{"formula": "tetragonal Ni2CoGe", "sg": "I4/mmm", "xc": "DFT (r2SCAN)", "crystal density [g cm⁻³]": 9.17, "energy relative to competing phases [meV atom⁻¹]": 84, "E_coh per atom [eV atom⁻¹]": 4.59, "DOS at EF [per eV per atom]": 0.39}
{"formula": "orthorhombic Mo2F7", "sg": "Cmcm", "xc": "r²SCAN+U", "formation energy from the elements [eV atom⁻¹]": -2.68}
{"formula": "Fe8C", "sg": "I4/mmm", "xc": "DFT (r2SCAN)", "magnetization M [μB per atom]": 2.24}
{"formula": "Ba3In2Sn2", "sg": "Immm", "xc": "DFT (r2SCAN)", "magnetization M [μB per atom]": 0.00}
{"formula": "orthorhombic MgSe2", "sg": "Pnnm", "xc": "hybrid DFT (HSE06)", "theoretical Eg^dir [eV]": 2.16}
{"formula": "orthorhombic Fe2Mo2O9", "sg": "Immm", "xc": "r²SCAN+U", "magnetization M [μB per atom]": 0.00}
{"formula": "tetragonal Tl3NiCl5", "sg": "I4/mcm", "xc": "DFT (PBE)", "formation energy from the elements [eV atom⁻¹]": -0.88}
{"formula": "orthorhombic CsTlCdBr4", "sg": "Ama2", "xc": "DFT (PBE)", "crystal density [g cm⁻³]": 4.12, "energy relative to competing phases [meV atom⁻¹]": 1, "E_coh per atom [eV atom⁻¹]": 2.45}
{"formula": "tetragonal CsRhPb4", "sg": "I4/mcm", "xc": "DFT (r2SCAN)", "volume [Å3/atom]": 34.6}
{"formula": "orthorhombic Mg2InO2(BO3)", "sg": "Cmc21", "xc": "DFT (r2SCAN)", "crystal density [g cm⁻³]": 4.57, "energy relative to competing phases [meV atom⁻¹]": 62, "E_coh per atom [eV atom⁻¹]": 5.46}
{"formula": "Rh2FeGa", "sg": "I4/mmm", "xc": "DFT (r2SCAN)", "site magnetic moment (max.) [μB]": 3.41, "spontaneous magnetization [T]": 0.98, "absolute spin polarisation at the Fermi level [%]": 49, "energy change from FM to the most stable non-FM ordering [meV per magnetic atom]": 41}
{"formula": "orthorhombic chromium(III) oxychloride", "sg": "Pmmn", "xc": "r²SCAN+rVV10", "formation energy from the elements [eV atom⁻¹]": -2.06, "experiment": "formation enthalpy = -566.47 kJ/mol (298 K)"}
{"formula": "orthorhombic VRh3Ge2", "sg": "Pmc21", "xc": "DFT (r2SCAN)", "theoretical band gap [eV]": 0.00}
{"formula": "hexagonal Sc2Zr2CuP4", "sg": "P-6m2", "xc": "DFT (r2SCAN)", "crystal density [g cm⁻³]": 4.83, "energy relative to competing phases [meV atom⁻¹]": 28, "E_coh per atom [eV atom⁻¹]": 5.51, "DOS at EF [per eV per atom]": 0.32}
{"formula": "trigonal VReBr6", "sg": "P31m", "xc": "r²SCAN+U+rVV10", "magnetization M [μB per atom]": 0.00}
{"formula": "BAsS4", "sg": "I-4", "xc": "DFT (r2SCAN)", "volume [Å3/atom]": 20.6}
{"formula": "CsCl-type YMg", "xc": "DFT (r2SCAN)", "crystal density [g cm⁻³]": 3.39, "energy relative to competing phases [meV atom⁻¹]": -25, "E_coh per atom [eV atom⁻¹]": 3.03, "DOS at EF [per eV per atom]": 1.20}
{"formula": "Sc4NiSb4", "sg": "P-1", "xc": "DFT (r2SCAN)", "magnetization M [μB per atom]": 0.00}
{"formula": "rhombohedral ferric oxide", "sg": "R3m", "xc": "r²SCAN+U", "formation energy from the elements [eV atom⁻¹]": -1.59, "experiment": "Fe2O3 (haematite, R-3c): formation enthalpy = -824.2 kJ/mol (298.15 K)"}
{"formula": "hexagonal Rb2LiWBr6", "sg": "P-6m2", "xc": "DFT (r2SCAN)", "formation energy from the elements [eV atom⁻¹]": -1.36}
{"formula": "hexagonal Er3Mo2B10", "sg": "P6/mmm", "xc": "DFT (PBE)", "B0 [GPa]": 219}
{"formula": "Lu4B2O9", "sg": "P21/m", "xc": "DD-r²SCANH with spin-orbit coupling", "DD-r2SCANH minimum direct gap minus fundamental gap [eV]": 0.13}
{"formula": "tetragonal CsAgC2", "sg": "P4/mmm", "xc": "DFT (r2SCAN)", "volume [Å3/atom]": 30.4}
{"formula": "orthorhombic ScIrGa2", "sg": "Cmcm", "xc": "DFT (r2SCAN)", "magnetization M [μB per atom]": 0.00}
{"formula": "Na3AgO2", "sg": "Ibam", "xc": "PBEsol, Reuss's bound at 300 K", "Reuss lower bound on the bulk modulus at T = 300 K from GGA-PBEsol [GPa]": 49}
{"formula": "KFeCr2Se4", "sg": "R-3m", "xc": "DFT (r2SCAN)", "site magnetic moment (max.) [μB]": 3.21, "spontaneous magnetization [T]": 0.21, "absolute spin polarisation at the Fermi level [%]": 100, "energy change from FM to the most stable non-FM ordering [meV per magnetic atom]": -20}
{"formula": "monoclinic Ag7ZrF15", "sg": "Cm", "xc": "DFT (r2SCAN)", "volume [Å3/atom]": 14.2}
{"formula": "rhombohedral lutetium oxyfluoride", "sg": "R-3m", "xc": "hybrid DFT (HSE06)", "theoretical Eg^dir [eV]": 6.96, "crystal density [g cm⁻³]": 9.28, "energy relative to competing phases [meV atom⁻¹]": 29}
{"formula": "tetragonal cesium magnesium iodide", "sg": "I4/mcm", "xc": "hybrid DFT (HSE06)", "theoretical Eg^dir [eV]": 2.57, "experiment": "CsMgI3 (CsNiCl3 type, P63/mmc): band gap = 4.8 eV (approximate value)"}
{"formula": "trigonal LiMnWCl6", "sg": "P312", "xc": "r²SCAN+U", "energy relative to competing phases [meV atom⁻¹]": 15}
{"formula": "CaGeOsO5", "sg": "C2/c", "xc": "DFT (r2SCAN)", "volume [Å3/atom]": 12.3}
{"formula": "hexagonal KHgAs", "sg": "P63/mmc", "xc": "HSEsol", "volume [Å3/atom]": 29.3, "experiment": "volume = 29.24 Å³/atom (diffraction)"}